| Crystal | Space group | System | Functional | Remark | Result | experiment |
|---|---|---|---|---|---|---|
| KNa2P | Pmmn, #59 | - | HSE | - | E_f -0.32 eV/atom | - |
| In3AlGaP2As3 | Pm, #6 | - | r²SCAN | - | average electron effective mass 0.08 m_0 | - |
| cubic perovskite KNbO3 | - | under 12 GPa pressure | LAK | - | average volume per atom 12.6 Å³/atom | KNbO3 (P4mm) at ambient pressure: volume 12.98 Å³/atom (diffraction) |
| Cs2LiRhF6 | P-3m1, #164 | - | PET-MAD-S 1.6 (machine-learned potential) | - | average volume per atom 17.2 Å³/atom | - |
| Na2Ge4O9 | Pca21 | - | HSE | - | computed smallest direct gap 4.478 eV | - |
| Cs2Hg2Br2I3Cl | Pm, #6 | under uniaxial strain of -0.8% in the [001] direction | r²SCAN | - | computed E_gap 2.49 eV | - |
| IrSi2 | Fm-3m | - | BLYP | - | electronic DOS in a window of about ±0.2 eV centered on the Fermi energy 0.377 states/eV per atom; mean Fermi speed 7.607 10⁵ m/s; GH 24.31 GPa; VRH Young's modulus 69.10 GPa; C11 168.2 GPa; C12 135.8 GPa | - |
| hexagonal CrSi2 | - | under uniaxial strain of +0.5% in the [0001] direction | GGA-PBEsol | without LO-TO splitting | highest Γ-point phonon frequency 480 cm^-1 | unstrained CrSi2 (P6422): highest zone-centre phonon 456 cm⁻¹ (single crystal, 295 K, circularly polarised Raman) |
| NbPt2 | Immm, #71 | - | vdW-DF2 | - | E_f -0.67 eV/atom | - |
| YZnGa | Imm2, #44 | - | HSE | - | electronic DOS in a window of about ±0.2 eV centered on the Fermi energy 0.456 states/eV per atom | - |
| AuSn4InSb4 | P2 | - | rev-vdW-DF2 | - | computed E_gap 0.00 eV | - |
| cubic spinel MgV2O4 | - | - | r²SCAN | not the ground state | electronic DOS in a window of about ±0.4 eV centered on the Fermi energy 0.512 states/eV per atom; spin polarisation of the electronic states near the Fermi level 99.58 %; maximum site-projected spin moment 1.850 Bohr magnetons | ordered moment 0.47 μB (for V, the component along c, at a low temperature, by neutron diffraction, on a single crystal) |
| SrCuInS3 | Cmcm, #63 | under uniaxial strain of -1% in the [001] direction | MACE-MPA-0+D3(BJ) (machine-learned potential) | - | average volume per atom 20.1 Å³/atom | - |
| lacunar spinel V4GaS8 | F-43m, #216 | -1.5% biaxial strain parallel to (001) | GGA-PBEsol | - | average volume per atom 16.2 Å³/atom | unstrained V4GaS8 (F-43m): volume 17.34 Å³/atom (diffraction) |
| ScC2 | C2/c, #15 | - | rMS-RPBEl | doubtful: it includes the strain energy of another functional's geometry | E_f -0.18 eV/atom | - |
| CTe2 | P4_2/mnm, #136 | - | PBEsol+D3 | - | average volume per atom 32.3 Å³/atom | - |
| C2N2Te | Cmce | - | HSE06+D3 | - | average electron effective mass 1.26 m_0 | - |
| Li3TaO4 | Pmn2_1, #31 | under 2.5 GPa pressure | LDA | - | average electron effective mass 1.04 m_0 | - |
| Cr2FeNi3 | P4/mmm, #123 | - | LDA | - | average volume per atom 10.3 Å³/atom | - |
| SrScNi2Ga2 | P-3m1, #164 | - | WC | - | electronic DOS in a window of about ±0.2 eV centered on the Fermi energy 0.849 states/eV per atom | - |
| AsTe | Fm-3m, #225 | - | AM05 | - | average volume per atom 25.7 Å³/atom | - |
| Ca3Cu2O4Cl2 | I4/mmm, #139 | -1% biaxial strain parallel to (100) | GGA-PBEsol | - | average volume per atom 13.9 Å³/atom | - |
| MoSi4C5 | R3m, #160 | - | OFR2 | - | electronic DOS in a window of about ±0.2 eV centered on the Fermi energy 0.136 states/eV per atom | - |
| Hf9Ni11 | I4/m, #87 | under 6 GPa pressure | GGA-PBEsol | - | electronic DOS in a window of about ±0.4 eV centered on the Fermi energy 0.675 states/eV per atom | - |
| PdCu8 | I4/mmm, #139 | +2.4% [001] uniaxial strain, lateral dimensions fixed | MVS | doubtful: the k-mesh, or the interpolation on it, may be too coarse | electronic DOS in a window of about ±0.2 eV centered on the Fermi energy 0.275 states/eV per atom | - |
| C4H10N2S4 | P21/c | - | DD-RSH-CAM | - | computed E_gap 2.54 eV | - |
| Zn4HfGeO8 | C2/m, #12 | - | HLE16 | - | computed smallest direct gap 3.268 eV | - |
| ErPdSb | F-43m, #216 | - | GGA-PBEsol | - | a-axis length 6.513 Å; density 9.507 g/cm3; mean nearest-neighbour (NN) spacing 2.820 Å | a = 6.472 Å (single crystal, single-crystal X-ray diffraction) |
| K4CuAgSbBi | Cm | +1.5% uniaxial strain along [001], other dimensions held | GW (G0W0 from r2SCAN) | - | computed smallest direct gap 1.932 eV | - |
| Ge5Si4C | Imm2, #44 | under 10 GPa pressure | r²SCAN | - | a-axis length 3.649 Å; lattice constant b 3.694 Å; unit-cell parameter c 26.07 Å; density 4.607 g/cm3; mean nearest-neighbour (NN) spacing 2.221 Å; minimum first-shell coordination distance d_min of Ge 2.115 Å | - |
| LaZrSbO6 | P312, #149 | - | HSE | - | computed E_gap 4.99 eV | - |
| Sn4Si7C | Pm, #6 | - | PET-OMAD-S (machine-learned potential) | - | average volume per atom 22.0 Å³/atom | - |